## TiW2TaC4 (P2/m)
r2SCAN results
a-axis length: 5.364 Å
b-axis length: 3.098 Å
lattice parameter c: 5.365 Å
density ρ: 12.73 g/cm^3
average nearest-neighbor distance: 2.184 Å
cell angle beta (conventional cell): 109.4 deg

## LaCo (P63/mmc), -1% isotropic strain within the (0001) plane
PBEsol results
a-axis length: 4.616 Å
lattice parameter c: 4.600 Å
density ρ: 7.740 g/cm^3
average nearest-neighbor distance: 2.601 Å
shortest center-to-vertex distance in the Co coordination polyhedron: 2.300 Å
longest Co bond length in the first coordination shell: 2.300 Å

## Mo5Ir3Ni2 (Cm), at 10 GPa
r2SCAN results
a-axis length: 9.971 Å
b-axis length: 2.688 Å
lattice parameter c: 10.25 Å
density ρ: 14.23 g/cm^3
average nearest-neighbor distance: 2.586 Å
mean bond length between the Ir site and its 12 nearest neighbours: 2.685 Å

## C3H3IO2 (Cmce), at 1.5 GPa
r2SCAN+D3(BJ) results
a-axis length: 5.898 Å
b-axis length: 5.426 Å
lattice parameter c: 27.09 Å
density ρ: 3.033 g/cm^3
average nearest-neighbor distance: 1.211 Å
shortest center-to-vertex distance in the H coordination polyhedron: 1.013 Å
experiment: C3H3IO2 (Cmce): a = 6.484, b = 5.637, c = 27.519 Å (213 K, diffraction, on the paper's own axes)

## GaAl6P2As5 (Imm2)
r2SCAN results
a-axis length: 3.973 Å
b-axis length: 3.974 Å
lattice parameter c: 39.26 Å
density ρ: 3.580 g/cm^3
average nearest-neighbor distance: 2.427 Å

## ordered YP0.2As0.8 (Immm), +1.6% isotropic strain within the (001) plane
r2SCAN results
a-axis length: 4.163 Å
b-axis length: 5.890 Å
lattice parameter c: 20.31 Å
density ρ: 5.170 g/cm^3
average nearest-neighbor distance: 2.899 Å
shortest center-to-vertex distance in the P coordination polyhedron: 2.872 Å

## Au2CuIn2 (C2/m)
PBEsol results
a-axis length: 4.515 Å
b-axis length: 4.413 Å
lattice parameter c: 9.170 Å
density ρ: 12.63 g/cm^3
average nearest-neighbor distance: 2.723 Å
cell angle beta (conventional cell): 98.70 deg

## NiSiP2 (Ima2)
r2SCAN results
a-axis length: 7.199 Å
b-axis length: 7.423 Å
lattice parameter c: 10.03 Å
density ρ: 3.687 g/cm^3
average nearest-neighbor distance: 2.186 Å

## Bi2Te3-type In2Te3 (R-3m)
r2SCAN+D3(BJ) results
a-axis length: 4.268 Å
lattice parameter c: 29.34 Å
density ρ: 6.593 g/cm^3
average nearest-neighbor distance: 2.931 Å
shortest center-to-vertex distance in the Te coordination polyhedron: 2.878 Å
longest Te bond length in the first coordination shell: 3.144 Å
experiment: a = 4.27, c = 29.65 Å (tetradymite type, high-pressure phase); In2Te3 (β, sphalerite, F-43m): density = 5.73 g/cm³

## LaMn2GeSi (I4mm), +0.5% isotropic strain within the (001) plane
PBEsol results
a-axis length: 4.002 Å
lattice parameter c: 10.63 Å
density ρ: 6.819 g/cm^3
average nearest-neighbor distance: 2.521 Å
shortest center-to-vertex distance in the Ge coordination polyhedron: 2.419 Å
longest Ge bond length in the first coordination shell: 2.419 Å

## AgC4N3 (Ima2), -0.8% isotropic strain within the (010) plane
r2SCAN+D3(BJ) results
a-axis length: 7.778 Å
b-axis length: 9.679 Å
lattice parameter c: 6.334 Å
density ρ: 2.757 g/cm^3
average nearest-neighbor distance: 1.311 Å
shortest center-to-vertex distance in the Ag coordination polyhedron: 2.101 Å
experiment: AgC4N3 (Ima2): a = 8.008, b = 10.072, c = 6.228 Å (single crystal, 250 K, single-crystal X-ray diffraction, on the paper's own axes)

## NbMoSeTe3 (P-6m2)
r2SCAN+rVV10 results
a-axis length: 3.560 Å
lattice parameter c: 27.48 Å
density ρ: 7.165 g/cm^3
average nearest-neighbor distance: 2.713 Å
shortest center-to-vertex distance in the Nb coordination polyhedron: 2.624 Å
longest Nb bond length in the first coordination shell: 2.780 Å

## HfVO4 (I41md)
r2SCAN results
a-axis length: 6.623 Å
lattice parameter c: 6.081 Å
density ρ: 7.307 g/cm^3
average nearest-neighbor distance: 1.938 Å
shortest center-to-vertex distance in the V coordination polyhedron: 1.907 Å
longest V bond length in the first coordination shell: 2.005 Å

## Sb2Te3 (P-3m1), ε_[1-100] = +2%, uniaxial
HSE06+D3 results
a-axis length: 4.301 Å
lattice parameter c: 10.51 Å
density ρ: 6.247 g/cm^3
average nearest-neighbor distance: 3.012 Å
shortest center-to-vertex distance in the Te coordination polyhedron: 2.977 Å
longest Te bond length in the first coordination shell: 3.153 Å
experiment: unstrained Sb2Te3 (R-3m): density = 6.5 g/cm³ (300 K)

## Hf3SSeTe4 (P3m1)
r2SCAN+D3(BJ) results
a-axis length: 3.869 Å
lattice parameter c: 19.66 Å
density ρ: 7.538 g/cm^3
average nearest-neighbor distance: 2.755 Å
shortest center-to-vertex distance in the Hf coordination polyhedron: 2.557 Å
longest Hf bond length in the first coordination shell: 2.880 Å

## Sr2MgTe3 (P-3m1), ordering with P-3m1 symmetry, 33% of pairs unlike
HSE06 results
a-axis length: 4.544 Å
lattice parameter c: 11.21 Å
density ρ: 4.825 g/cm^3
average nearest-neighbor distance: 3.178 Å

## Ga8Te3Se5 (P3m1), +1.5% biaxial strain in the (0001) plane
r2SCAN+D3(BJ) results
a-axis length: 3.937 Å
lattice parameter c: 32.50 Å
density ρ: 5.084 g/cm^3
average nearest-neighbor distance: 2.493 Å
shortest center-to-vertex distance in the Te coordination polyhedron: 2.626 Å
longest Te bond length in the first coordination shell: 2.628 Å

## Ti2W3Ni (C2), pressure: 4 GPa
r2SCAN results
a-axis length: 5.212 Å
b-axis length: 7.966 Å
lattice parameter c: 5.019 Å
density ρ: 12.93 g/cm^3
average nearest-neighbor distance: 2.600 Å
shortest center-to-vertex distance in the Ti coordination polyhedron: 2.598 Å

## Li2TlICl2 (I-42m)
HSE06 results
a-axis length: 5.814 Å
lattice parameter c: 19.48 Å
density ρ: 4.197 g/cm^3
average nearest-neighbor distance: 2.620 Å

## Gd2Zr2O7 (C2/m)
PBEsol results
a-axis length: 6.966 Å
b-axis length: 9.521 Å
lattice parameter c: 5.567 Å
density ρ: 5.559 g/cm^3
average nearest-neighbor distance: 2.030 Å
cell angle beta (conventional cell): 99.82 deg

## Zr2Ir3CuSi4 (P-4m2)
r2SCAN results
a-axis length: 3.925 Å
lattice parameter c: 10.07 Å
density ρ: 10.00 g/cm^3
average nearest-neighbor distance: 2.474 Å
shortest center-to-vertex distance in the Si coordination polyhedron: 2.319 Å
longest Si bond length in the first coordination shell: 2.395 Å

## ScPd5In2 (I4/mmm)
r2SCAN results
a-axis length: 4.190 Å
lattice parameter c: 15.18 Å
density ρ: 10.05 g/cm^3
average nearest-neighbor distance: 2.787 Å

## Li3VO4 (P2/c), ε_[010] = -2%, uniaxial
HSE06 results
a-axis length: 5.028 Å
b-axis length: 5.696 Å
lattice parameter c: 4.906 Å
density ρ: 3.403 g/cm^3
average nearest-neighbor distance: 1.856 Å
shortest center-to-vertex distance in the V coordination polyhedron: 1.716 Å

## MnNiSeS3 (Cm)
rev-vdW-DF2 results
a-axis length: 11.55 Å
b-axis length: 3.380 Å
lattice parameter c: 5.908 Å
density ρ: 4.741 g/cm^3
average nearest-neighbor distance: 2.301 Å
cell angle beta (conventional cell): 118.7 deg

## Ag2InSbSe4 (I-4m2), +0.5% isotropic strain within the (001) plane
r2SCAN results
a-axis length: 5.683 Å
lattice parameter c: 11.50 Å
density ρ: 6.869 g/cm^3
average nearest-neighbor distance: 2.819 Å
shortest center-to-vertex distance in the Ag coordination polyhedron: 2.842 Å
longest Ag bond length in the first coordination shell: 2.968 Å

## Ta2NbSiC4 (P3m1)
r2SCAN results
a-axis length: 3.297 Å
lattice parameter c: 11.21 Å
density ρ: 8.349 g/cm^3
average nearest-neighbor distance: 2.011 Å

## Ca2TaO3 (Immm), pressure: 4 GPa
r2SCAN results
a-axis length: 3.094 Å
b-axis length: 4.573 Å
lattice parameter c: 10.20 Å
density ρ: 7.115 g/cm^3
average nearest-neighbor distance: 2.272 Å
shortest center-to-vertex distance in the Ca coordination polyhedron: 2.287 Å

## SnTi3C2Se2 (P3m1), at 6 GPa
r2SCAN results
a-axis length: 3.269 Å
lattice parameter c: 12.69 Å
density ρ: 6.281 g/cm^3
average nearest-neighbor distance: 2.295 Å
shortest center-to-vertex distance in the Sn coordination polyhedron: 2.444 Å
longest Sn bond length in the first coordination shell: 2.444 Å

## CrZn (P4/nmm), spins up-down-up-down
PBEsol results
a-axis length: 2.924 Å
lattice parameter c: 5.843 Å
density ρ: 7.803 g/cm^3
average nearest-neighbor distance: 2.437 Å

## CB4Cl6O (R3m), pressure: 4 GPa
HSE06+D3 results
a-axis length: 10.32 Å
lattice parameter c: 6.972 Å
density ρ: 2.197 g/cm^3
average nearest-neighbor distance: 1.600 Å
shortest center-to-vertex distance in the Cl coordination polyhedron: 1.731 Å
longest Cl bond length in the first coordination shell: 1.736 Å
experiment: CB4Cl6O (R3m) at ambient pressure: a = 11.15, c = 7.586 Å (292 K, diffraction)

## In2Al5Sb6As (R3m), -1.5% isotropic strain within the (0001) plane
HSE06 results
a-axis length: 4.323 Å
lattice parameter c: 76.04 Å
density ρ: 4.736 g/cm^3
average nearest-neighbor distance: 2.651 Å
shortest center-to-vertex distance in the As coordination polyhedron: 2.589 Å
longest As bond length in the first coordination shell: 2.644 Å

## Ir3Sn4 (C2/m)
PBEsol results
a-axis length: 12.47 Å
b-axis length: 4.175 Å
lattice parameter c: 5.542 Å
density ρ: 12.59 g/cm^3
average nearest-neighbor distance: 2.664 Å
cell angle beta (conventional cell): 106.0 deg